DFT results

DFT-LDA predicts that Ta$_{W}$ (site 1 of 3) in MoO$_{12}$W$_3$ [#75] (on 1 of 6 sublattice sites) (remark: doubtful) has a net spin moment of the cell of 0.309 μB and a largest spin moment on one atom of 0.034 μB. HSE06@PBE predicts that a LiNbS$_3$(11-20) slab [#161] (6.3 Å thin film) has a computed band gap of 2.21 eV. DFT-LDA predicts that a zinc telluride(110) slab [#216] (4.2 Å thin film) has an ionization potential of 5.47 eV. As measured, it has an ionisation energy of 5.75 eV ((110) face). DFT (PBE) gives a CN$_2$Nb$_3$(11-20) slab [#187] (4.5 Å thin film) a mean distance to the nearest neighbour of 2.105 Å, a distance between the film's outermost nuclei of 2.815 Å and a shortest distance between two atoms of 2.055 Å.